First-principles data

Task: estimate the HSE06 result for Bi1 La1 O4 (C2/c).
Answer: theoretical VBM–CBM gap 2.45 eV

Task: estimate the r2SCAN result for Mg1 Pt1 (P4/mmm).
Answer: E_form -0.91 eV/atom
Experimentally, Mg1 Pt1 (P213) has a formation enthalpy of -157 kJ/mol (give or take 0.022, at 298 K, by solution calorimetry).

Q: What does r²SCAN+U, scaled to measurement give for As2 O7 Sr1 Zn1 (P21/c)?
A: The r²SCAN+U emission energy E_em of Mn²⁺ is 1.70 eV.

Task: estimate the r2SCAN result for Cd1 Ge2 Pt7(114) surface (I4/mmm).
Answer: electron work function 5.12 eV

Task: estimate the PBEsol result for pyrite-type rhodium ditelluride.
Answer: ρ_calc 8.96 g/cm³, decomposition energy ΔE_d (compound minus competing phases) 7 meV/atom and DOS at the Fermi level 0.67 per eV per atom
As measured, it has a density of 8.84 g/cm³ (pyrite, polycrystal).

Q: What does r2SCAN give for Heusler Co2MnSn(110) surface?
A: The γ_surf is 1.75 J/m^2.

Task: estimate the r²SCAN+D4 result for Ga1 Se1 Si1 (R3m).
Answer: E_form -0.14 eV/atom

Task: estimate the DD-r²SCANH with spin-orbit coupling result for CsGaS3 (P21/c).
Answer: E_g^dir − E_g (DD-r2SCANH) 0.04 eV

Q: What does r²SCAN+U give for As1 Mn1 O5 Zn1 (Pnma)?
A: The E_form is -1.70 eV/atom.

Q: What does r2SCAN give for Cr3 Ni7(10-1) surface (C2/m)?
A: The γ_surf is 2.57 J/m^2.

Task: estimate the r²SCAN+rVV10 result for the (111) surface of CaTlBi2 (P4/mmm).
Answer: γ_surf 0.52 J/m^2

Task: estimate the r2SCAN result for Si3P4 (I-42m).
Answer: bulk modulus B 71 GPa